Computed values

monoclinic PdNiGeSi in #11 | DFT (PBEsol) | a-axis lattice constant: 5.410 Å | unit-cell edge length b: 3.428 Å | c-axis length: 5.989 Å | calculated density: 7.948 g/cc | average nearest-neighbor distance: 2.359 Å | conventional-cell β: 90.35 deg
hcp Ir in #194 | DFT (PBEsol) | a-axis lattice constant: 2.721 Å | c-axis length: 4.411 Å
TaNbAl6 in P4/mmm, W substituting for Nb, 1 in 4 | DFT (PBEsol) | a-axis lattice constant: 3.818 Å | c-axis length: 8.487 Å | average distance from the dopant site to its 12 nearest neighbors: 2.798 Å | relative variation of the volume per atom: -0.761 %
tetragonal BaSrTiSnO6 in #82, indium substitutional on titanium, 1 of 4 replaced | DFT (PBEsol) | a-axis lattice constant: 5.706 Å | c-axis length: 8.143 Å | average distance from the dopant site to its 6 nearest neighbors: 2.111 Å | relative variation of the volume per atom: 2.583 %
orthorhombic Sc5InN6 in #65, sulfur substitutional on nitrogen (site 3 of 4), 1 of 12 replaced | DFT (PBEsol) | a-axis lattice constant: 4.580 Å | unit-cell edge length b: 13.67 Å | c-axis length: 4.574 Å | average distance from the dopant site to its 6 nearest neighbors: 2.441 Å | relative variation of the volume per atom: 4.315 %
BaAg2SnSe4 in I222 | DFT (PBEsol) | a-axis lattice constant: 7.055 Å | unit-cell edge length b: 7.432 Å | c-axis length: 8.366 Å | calculated density: 5.963 g/cc | average nearest-neighbor distance: 2.648 Å | smallest interatomic separation: 2.541 Å; vs observed: a = 7.115, b = 7.499, c = 8.338 Å (298 K, diffraction, on the paper's own axes), density 5.941 g/cm³ (orthorhombic, calculated from X-ray cell)
tetragonal K2TaNbO6 in #123 | DFT (PBEsol) | a-axis lattice constant: 5.640 Å | c-axis length: 3.988 Å | calculated density: 5.864 g/cc | average nearest-neighbor distance: 2.159 Å | K–neighbour distance averaged over the 12 closest atoms: 2.820 Å
orthorhombic Pt3Li3ZnSn in #25 | DFT-LDA | a-axis lattice constant: 4.347 Å | unit-cell edge length b: 5.565 Å | c-axis length: 4.754 Å | calculated density: 11.41 g/cc | average nearest-neighbor distance: 2.643 Å | Sn–neighbour distance averaged over the 12 closest atoms: 2.738 Å
tetragonal Ni2B in #140, zinc substitutional on nickel, 1 of 16 replaced | r2SCAN meta-GGA | a-axis lattice constant: 4.959 Å | c-axis length: 4.223 Å | average distance from the dopant site to its 15 nearest neighbors: 2.483 Å | relative variation of the volume per atom: 1.438 %
rhombohedral K4HgP2 in #166, strontium substitutional on potassium (10-fold site), 1 of 16 replaced | r2SCAN meta-GGA | a-axis lattice constant: 5.637 Å | c-axis length: 26.88 Å | average distance from the dopant site to its 10 nearest neighbors: 3.624 Å | relative variation of the volume per atom: -1.433 %
hexagonal RbSn2AsBr2 in #187, tellurium substitutional on bromine, 1 of 8 replaced | r2SCAN meta-GGA | a-axis lattice constant: 4.232 Å | c-axis length: 12.57 Å | average distance from the dopant site to its 6 nearest neighbors: 3.367 Å | relative variation of the volume per atom: 0.326 %
Ga2Al2AsSb3 in Pm, Pb substituting for Al (next to 1 As and 3 Sb), 12.5% Pb | r2SCAN meta-GGA | a-axis lattice constant: 7.032 Å | unit-cell edge length b: 4.273 Å | c-axis length: 7.463 Å | average distance from the dopant site to its 4 nearest neighbors: 2.897 Å | relative variation of the volume per atom: 2.116 %